Sc4CuZnGa2 (R-3m) by DFT-r2SCAN -> formation energy -0.54 eV per atom
Rb2MgGeS4 (I-42m, #121) by PET-MAD-S 1.6 (machine-learned potential) (remark: without LO-TO splitting) -> highest optical phonon frequency at Γ 390 1/cm
KBaSb (P-62m, #189) by MN12-SX -> electron effective mass 0.25 m_0
ZrTiGe2O8 (I-4, #82) by DFT-PBEsol -> calculated Eg 2.71 eV
MgSiO3 (P2_1/c, #14) by EV93 -> electron effective mass 0.46 m_0
Y3PSb2 (P-3m1, #164), +1.5% (0001) biaxial strain by DFT-PBEsol -> density of states N(E) averaged over approximately EF ± 0.2 eV 0.172 states/eV per atom, total energy per atom referenced to zero strain 3.767 meV per atom, average of the two in-plane principal stresses (tension taken as positive) 1.562 GPa
Cd3SSeTe (Imm2) by MACE-MPA-0 (machine-learned potential) -> modulus of rigidity (Hill average) 13.75 GPa, E_Hill 37.08 GPa, Voigt-Reuss-Hill Poisson ratio ν_VRH 0.348, isotropic aggregate VP 3.380 km s⁻¹, shear sound speed (polycrystalline) 1.630 km s⁻¹, Debye temperature from elastic constants 174.0 K
C10H8Br2Fe (P21) by r2SCAN+D3(BJ) -> shortest Br–neighbor distance in the first coordination shell 1.883 angstrom, maximum first-shell Br–neighbour separation r_max 1.886 angstrom
Mo3S4Se2 (Cm, #8), at a pressure of 4 GPa by HSE06+D3 -> unit-cell parameter a 15.01 angstrom, lattice parameter b 3.149 angstrom, unit cell dimension c 6.982 angstrom, density 6.207 g/cm3, mean distance to the closest neighbouring atom 2.396 angstrom, shortest Se–neighbor distance in the first coordination shell 2.487 angstrom
In2Ge2O7 (P4_32_12, #96) by DFT-r2SCAN -> static εr 12.3
PuRh3 (Pm-3m, #221) by HSE12s -> average volume per atom 15.7 Å^3/atom; vs expt.: volume = 16.11 Å³/atom (diffraction)
Na2LiWO3F3 (R3, #146) by DFT-r2SCAN -> average volume per atom 12.2 Å^3/atom
Cd2Be2SeTe3 (P3m1, #156) by DFT-r2SCAN -> density 5.371 g/cm3, mean distance to the closest neighbouring atom 2.515 angstrom, unit-cell parameter a 4.201 angstrom, unit cell dimension c 14.25 angstrom, mean Be-site bond distance (CN = 4) 2.496 angstrom
Ni2In3 (P-3m1, #164), under uniaxial strain of +1.5% in the [11-20] direction by SevenNet-0 (machine-learned potential) -> total energy per atom referenced to zero strain 0.659 meV per atom, longitudinal stress in uniaxial tension (+) or compression (−) 0.791 GPa
Y3Sc2Ga2N7 (I4/mmm, #139) by PET-OMat-S+D3(BJ) (machine-learned potential) (remark: without LO-TO splitting) -> highest optical phonon frequency at Γ 733 1/cm
CaSbSe2F (P4/nmm, #129) by PET-MAD-S 1.6+D3(BJ) (machine-learned potential) -> average volume per atom 22.4 Å^3/atom
Ag3Cu4 (I4/mmm, #139), -3% biaxial (001) strain at constant perpendicular cell length by MVS -> density of states N(E) averaged over approximately EF ± 0.2 eV 0.276 states/eV per atom
CaAuAs (P-6m2, #187), under uniaxial strain of +2.4% in the [1-100] direction by PBEsol+D3(BJ) -> average volume per atom 21.4 Å^3/atom
α-Ti, +0.5% (11-20) biaxial strain by DFT-r2SCAN -> density of states N(E) averaged over approximately EF ± 0.2 eV 0.949 states/eV per atom, ⟨vF⟩ 2.944 10⁵ m/s, total energy per atom referenced to zero strain 0.187 meV per atom, average of the two in-plane principal stresses (tension taken as positive) 0.978 GPa
U2N2S (P-3m1, #164) by DFT-r2SCAN (remark: doubtful) -> formation energy -1.90 eV per atom
Mg4YSe5 (I4/mmm, #139) by PET-OMAD-S (machine-learned potential) -> bulk elastic modulus 60 GPa
La2PO2 (I4/mmm, #139) by PET-OMat-S (machine-learned potential) -> minimum optical phonon frequency ω_min at the Γ point (imaginary modes negative) 110.6 1/cm
H2Mn2O3 (P-3m1), on the lattice of H2Zn2O3 by DFT-HSE06 -> maximum local spin moment 4.578 Bohr magnetons
T-YNbO4, at a pressure of 6 GPa by DFT-PBEsol -> average volume per atom 11.6 Å^3/atom; vs expt.: YNbO4 (C2/c) at ambient pressure: volume = 12.36 Å³/atom (diffraction)
TiSn2TaSe3S5 (Pm, #6) by r2SCAN+D3(BJ) -> density of states N(E) averaged over approximately EF ± 0.4 eV 0.233 states/eV per atom
PbMn2Cl6 (P-31m, #162), under uniaxial strain of +2% in the [0001] direction by DFT-PBEsol (remark: doubtful) -> directional harmonic mean hole mass ⟨1/mh*⟩⁻¹ 1.237 m_0
Hf3Ti2In3 (Immm, #71), +2.4% shear, axes [001] and [100] by HSEsol+SOC -> density of states N(E) averaged over approximately EF ± 0.2 eV 0.534 states/eV per atom
ZrCo2Ge3 (I4/mmm, #139), -2% (001) biaxial strain by DFT-PBEsol -> average volume per atom 14.6 Å^3/atom
AgMnTiS4 (Imma, #74) by DFT-PBEsol -> magnetic moment per atom 0.00 μB per atom
CsUZrTe5 (Pmma, #51) by PBEsol+D3(BJ)-ATM (remark: doubtful) -> magnetic moment per atom 0.21 μB per atom
LaZrPt2Ge2 (P-3m1, #164) by DFT-PBEsol -> average volume per atom 19.6 Å^3/atom
Mg6ZnAl (Cmmm), P4/mmm order by DFT-PBEsol -> average volume per atom 20.2 Å^3/atom